Computed values

Task: estimate the DFT (PBE) result for ordered Ga0.5Al0.5 [R-3m].
Answer: formation enthalpy 0.0 eV atom⁻¹

Q: What does DFT-LDA give for a B-on-Si substitution (B_Si) (next to 1 Ge and 3 Si) in ordered Ge0.25Si0.75 [P2/m] (on 1 of 24 sublattice sites)?
A: The substitution energy E_sub is 0.8 eV.

Q: What does DFT (r2SCAN) give for a neutral vacant Hf site (Va_Hf) (next to 6 C) in Hf5C2N3 [C2/m] (supercell size: 30 atoms)?
A: The near-Fermi-level density of states (DOS, window half-width ≈ 0.4 eV) is 0.198 states/eV per atom.

Q: What does DFT (PBE) give for Ca2Ag7 [Cmcm]?
A: The near-Fermi-level density of states (DOS, window half-width ≈ 0.4 eV) is 0.392 states/eV per atom.

Q: What does PET-OMAD-S (machine-learned potential) give for the Tl2ZnGeSe4(100) surface [I-42m] (thickness t = 11.9 Å)?
A: The surface energy is 0.2 J/m2.

Task: estimate the DFT (r2SCAN) result for an Ag-on-Ir substitution (Ag_Ir) in LaIrSi3 [I4mm] (on 1 of 5 sublattice sites).
Answer: near-Fermi-level density of states (DOS, window half-width ≈ 0.4 eV) 0.308 states/eV per atom

Task: estimate the revPBE result for Ag2CuSn [Pmm2] (remark: doubtful: it includes the strain energy of another functional's geometry).
Answer: formation enthalpy 0.0 eV atom⁻¹

Q: What does DFT (PBEsol) give for a slab model of the (10-10) surface of ZnTe (around 11 Å in thickness)?
A: The E_vac − E_CBM is 3.5 eV.

Task: estimate the DFT (PBEsol) result for a Br-on-S substitution (Br_S) (next to 3 Cd and 1 Hg) in ordered Cd0.5Hg0.5S [P3m1] (Br doping level: 5.56%).
Answer: cell length a 4.183 Å, unit cell dimension c 6.789 Å, average nearest-neighbor distance at the 4-coordinate dopant site 2.891 Å and volumetric strain based on volume per atom 2.322 %

Measurements on GaSb (F-43m) find a shear modulus of 34.2 GPa (isotropic average of measured elastic constants), a Young's modulus of 76 GPa (sphalerite), a C11 of 88.39 GPa (298 K, ultrasonic wave velocities), a C12 of 40.4 GPa (cubic, 298 K), a C44 of 44.8 GPa (single crystal, 298 K, adiabatic) and a Poisson's ratio of 0.248 (isotropic average of measured elastic constants).
Q: What does DFT (PBE) give for zinc-blende GaSb (remark: doubtful: the k-mesh, or the interpolation on it, may be too coarse)?
A: The VRH shear modulus G is 21.50 GPa, the VRH-averaged elastic modulus E is 55.71 GPa, the single-crystal elastic constant C11 is 71.12 GPa, the single-crystal elastic constant C12 is 32.64 GPa, the single-crystal elastic constant C44 is 23.15 GPa and the VRH Poisson's ratio is 0.296.

Q: What does DFT (PBE) give for a slab model of the (110) surface of AlP (~8 Å thick, outermost P replaced by N)?
A: The avg. NN distance rNN is 2.032 Å, the separation of the outermost nuclei along the surface normal is 4.588 Å and the nearest-neighbor distance between a substituted site and the rest of the film is 1.868 Å.

Q: What does rev-vdW-DF2 give for the ZrRuN2(11-20) surface [R-3m] (thickness t = 8.2 Å)?
A: The vacuum work function is 4.3 eV.

Q: What does DFT (PBE) give for the PtGe4(101) surface [P4/nbm] (thickness t = 7.6 Å)?
A: The near-Fermi-level density of states (DOS, window half-width ≈ 0.2 eV) is 0.293 states/eV per atom.

Task: estimate the DFT (PBEsol) result for the (111) surface of Pt3Au [Pm-3m] (9.3 Å film).
Answer: vacuum work function 5.9 eV

Task: estimate the DFT-LDA result for HfSeTe [P3m1].
Answer: near-Fermi-level density of states (DOS, window half-width ≈ 0.2 eV) 0.237 states/eV per atom and average vF 4.374 10⁵ m/s

Q: What does DFT (r2SCAN) give for Zn6P3I2Br [P31m]?
A: The volume per atom is 26 Å³/atom.

Task: estimate the DFT (PBE) result for a neutral As self-interstitial (As_i) in Ga4Al2As5Sb [P3m1] (supercell size: 36 atoms) (remark: doubtful).
Answer: total spin moment ms of the cell 0.125 Bohr magnetons and largest local magnetic moment (spin contribution) 0.026 Bohr magnetons

Task: estimate the r2SCAN+SOC result for a W-on-Nb substitution (W_Nb) in HfNbCN [R3m] (on 1 of 7 sublattice sites).
Answer: near-Fermi-level density of states (DOS, window half-width ≈ 0.4 eV) 0.309 states/eV per atom

Task: estimate the PBE+D3(BJ) result for an isolated sheet of SnSSe [P63mc] (4 layers thick).
Answer: theoretical min. direct gap 0.834 eV

Task: estimate the DFT (PBEsol) result for filled skutterudite LaFe4Sb12.
Answer: largest local magnetic moment (spin contribution) 0.242 Bohr magnetons

Q: What does r2SCAN+SOC give for the VWN2(100) surface [Imm2] (thickness t = 7.0 Å)?
A: The vacuum work function is 4.6 eV.

Q: What does RPBE give for the (100) surface of rutile VO2 [P42/mnm] (4.5 Å film)?
A: The net spin moment is 0.3 μB per atom.

Q: What does PET-OMat-S (machine-learned potential) give for a neutral vacant Sb site (Va_Sb) (site 3 of 4) in ordered Ba0.5Ca0.5Sb2 [Pm] (24-atom cell, chemical potentials of the pure elements)?
A: The defect formation energy is 0.7 eV.

Task: estimate the DFT (PBE) result for C substituting for N (site 1 of 4) in GeSi2N4 [P21/m] (1 in 16).
Answer: total spin moment ms of the cell 1 Bohr magnetons and largest local magnetic moment (spin contribution) 0.233 Bohr magnetons

Task: estimate the DFT (PBE) result for the 3C-Ag(001) surface (thickness t = 10.4 Å).
Answer: near-Fermi-level density of states (DOS, window half-width ≈ 0.2 eV) 0.261 states/eV per atom

Q: What does r2SCAN+D3(BJ)-ATM give for the (110) surface of Sc4InN5 [I4/mmm] (6.8 Å film)?
A: The surface energy is 1.5 J/m2.

Task: estimate the PET-OMat-S (machine-learned potential) result for a neutral Te-on-Nb antisite defect (Te_Nb) in NbWTe4 [P-6m2] (24-atom cell, chemical potentials of the pure elements) (remark: doubtful: it includes the strain energy of another functional's geometry).
Answer: defect formation energy 2.7 eV

Q: What does MACE-MPA-0+D3(BJ) (machine-learned potential) give for In6Se5S [Cm]?
A: The volume per atom is 30 Å³/atom.

Task: estimate the optB88-vdW result for a slab model of the (001) surface of Sr2PdO3 (~13 Å thick, outermost Sr replaced by Ba).
Answer: ionization potential (IP) 2.1 eV

Task: estimate the DFT (PBEsol) result for a neutral vacant Mn site (Va_Mn) in CrMnO4 [Cmmm] (supercell size: 24 atoms).
Answer: average outward relaxation of the first-neighbor shell around the defect 0.206 Å and largest atomic shift in the host crystal 0.268 Å

Task: estimate the WC result for the MoTi(110) surface [Pm-3m] (thickness t = 4.4 Å) (remark: doubtful: it includes the strain energy of another functional's geometry).
Answer: surface energy 2.5 J/m2

Task: estimate the MACE-MPA-0+D3(BJ) (machine-learned potential) result for KNaTaNbO6 [F-43m].
Answer: volume per atom 13 Å³/atom